Calculated properties

FeNa2O4 (No. 63)
functional: PBE
total magnetic moment per atom: 0.29 μB/atom

B2Co3Sc (No. 191), at the lattice parameters of ErCo3B2
functional: PBEsol
total magnetic moment per atom: 0.00 μB/atom

B2Fe2O7Sr (No. 155)
functional: PBE+U
total magnetic moment per atom: 0.00 μB/atom

beta-TeVO4 (P21/c)
functional: r2SCAN
total magnetic moment per atom: 0.17 μB/atom

CsF8Mn2Rb (No. 129)
functional: PBE+U
total magnetic moment per atom: 0.67 μB/atom

CoFePt (No. 44), +2% axial strain in the [010] direction
functional: PBEsol
total magnetic moment per atom: 1.58 μB/atom

ilmenite-type SnMnO3 (R-3)
functional: SCAN
remark: not the ground state
total magnetic moment per atom: 1.00 μB/atom

bcc Co
functional: PBE
total magnetic moment per atom: 1.76 μB/atom
expt.: saturation moment per atom 1.41 μB (bcc)

Li4NiO8Ru3 (No. 166)
functional: PBEsol
total magnetic moment per atom: 0.37 μB/atom

Mn2FePd3 (Cmmm), +1.8% shear strain between [100] and [001]
functional: LDA
total magnetic moment per atom: 1.77 μB/atom

Ca3CoGe2O8 (No. 15)
functional: PBE+U
total magnetic moment per atom: 0.00 μB/atom

IrCoAl2 (P4/mmm), +1% uniaxial strain along [110]
functional: PBEsol
total magnetic moment per atom: 0.05 μB/atom

BiFe2O6P (No. 160), ferromagnetic
functional: r2SCAN
total magnetic moment per atom: 0.60 μB/atom

Fe2NiPt (No. 156), at the lattice parameters of Ru2PtNi
functional: PBE
total magnetic moment per atom: 1.66 μB/atom

FeNi (No. 166)
functional: r2SCAN
total magnetic moment per atom: 1.71 μB/atom
expt.: Fe0.5Ni0.5 (alloy, Fm-3m): saturation moment per atom 1.69 μB (experimental value quoted from Swartzendruber et al.)

ClINi, 2D slab
functional: LAK
total magnetic moment per atom: 0.67 μB/atom

Mo2NbReS8 (No. 187)
functional: PBE+D3(BJ)
total magnetic moment per atom: 0.03 μB/atom

Heusler Co2FeIn (No. 225), at 3 GPa
functional: PBE
total magnetic moment per atom: 1.28 μB/atom

AgGdGe (No. 189), biaxial ε_∥ = -0.8%, (0001) plane
functional: PBEsol
total magnetic moment per atom: 2.34 μB/atom

Ca3CoCrO6 (R-3c)
functional: r2SCAN
total magnetic moment per atom: 0.09 μB/atom

Co3Mn2Ni3 (No. 115)
functional: PBE
total magnetic moment per atom: 1.17 μB/atom

Sr2TiMnO6 (Fm-3m)
functional: HSE06
remark: not the ground state
total magnetic moment per atom: 0.30 μB/atom

Ge2Mn2Na2O7 (No. 162)
functional: PBE+U
total magnetic moment per atom: 0.00 μB/atom

K2FeCoSe4 (C2), -2.4% biaxial strain in the (001) plane
functional: PBE
total magnetic moment per atom: 0.13 μB/atom

Cl2Fe (No. 136)
functional: PBE+U
remark: not the ground state
total magnetic moment per atom: 1.33 μB/atom
expt.: Cl2Fe (R-3m): saturation moment per atom 1.467 μB (single crystal, in a saturating field, 4.2 K, saturation magnetisation above the metamagnetic transition)

Ni2P2Sn (No. 63)
functional: PBE
total magnetic moment per atom: 0.00 μB/atom

Mn2Cu3 (I4/mmm), +0.5% uniaxial strain along [100]
functional: PBEsol
total magnetic moment per atom: 1.47 μB/atom

CuNd2O4 (No. 139)
functional: r²SCAN+rVV10
total magnetic moment per atom: 0.83 μB/atom

NPr (No. 225)
functional: r2SCAN
total magnetic moment per atom: 0.97 μB/atom

AlCo2Ir (No. 71), -1.5% axial strain in the [100] direction
functional: PBEsol
total magnetic moment per atom: 0.83 μB/atom

MnSb (No. 216)
functional: PBEsol
total magnetic moment per atom: 1.99 μB/atom
expt.: MnSb (phase not stated): saturation moment per atom 1.75 μB (0 K, absolute saturation)

D03 Fe3Ga
functional: LDA
total magnetic moment per atom: 1.53 μB/atom